DFT results

SCAN+rVV10 gives ScCuOSe in P4/nmm a volume of 14.6 Å³ per atom. AM05 gives BSi2P in I-42d a volume of 15.1 Å³ per atom. PBEsol predicts that YInS2 in No. 166 has a volume of 24.5 Å³ per atom. PET-OMat-S (machine-learned potential) predicts that RbNaCdS2 in I-4m2 has a volume of 27.7 Å³ per atom. HSEsol predicts that Ru4NiPd3P4 in P-43m has a volume of 13.4 Å³ per atom. WC predicts that Mo3B4 in No. 71 has a volume of 9.5 Å³ per atom. r²SCAN predicts that Li2TlRhO4 in No. 10 has a volume of 10.7 Å³ per atom. r2SCAN+D3(BJ) predicts that hexagonal GaTe has a volume of 30.3 Å³ per atom. In experiments on GaTe (C2/m), the volume is 29.94 Å³/atom (diffraction). LDA predicts that MgHgO2 in R-3m has a volume of 12.8 Å³ per atom. SCAN+rVV10 predicts that CoMn in No. 221 has a volume of 11.4 Å³ per atom. Stillinger-Weber (force field) predicts that CdHgZn3Se5 in No. 44 has a volume of 24.7 Å³ per atom. MACE-MPA-0 (machine-learned potential) gives CeZrPd2Sb2 in No. 164 (remark: not the ground state) a volume of 22.0 Å³ per atom.